According to r2SCAN meta-GGA, ordered AlP$_{0.75}$As$_{0.25}$ [Cm, no. 8] (-2.4% axial strain in the [010] direction) has a hole effective mass (harmonic mean over directions) of 0.341 m0, a strain-induced change in total energy of 5.256 meV per atom and a uniaxial normal stress (compression negative) of -3.356 GPa.

At the GGA-PBEsol level, MgCs$_{4}$As$_{2}$Cl$_{12}$ [R$\bar{3}$m, no. 166] (+1% equibiaxial strain in (10$\bar{1}$0)) (remark: doubtful) shows a conduction-band effective mass of 0.55 m0.

In experiments on CsSnI3 (Pnma), the volume is 43.59 Å³/atom (300 K, diffraction). At the SevenNet-0+D3(BJ) (machine-learned potential) level, cubic caesium tin iodide [Pm$\bar{3}$m, no. 221] shows a mean atomic volume of 47 Å³ per atom.

According to GGA-PBEsol, Al2PAs [Pm] (remark: without LO-TO splitting) has a maximum zone-center phonon frequency (no LO-TO splitting) of 428 cm-1.

At the r2SCAN+rVV10 level, CdH2O2 [P-3m1] (+1.5% uniaxial strain along [11-20]) shows a conduction-band effective mass of 0.33 m0.

According to PET-MAD-S 1.6 (machine-learned potential), Sn$_{2}$Ni$_{2}$Cu$_{3}$Ag [Amm2, no. 38] (+1.5% equibiaxial strain in (010)) has a mean atomic volume of 14 Å³ per atom.

At the r2SCAN meta-GGA level, PtSb$_{4}$ [Ccce, no. 68] shows a mean atomic volume of 26 Å³ per atom.

According to HSE06@PBE, ordered Ba$_{0.5}$Sr$_{0.5}$HfO$_{3}$ [Fm$\bar{3}$m, no. 225] (-1% equibiaxial strain in (111)) has a calculated band gap E$_{g}$ of 5.3 eV.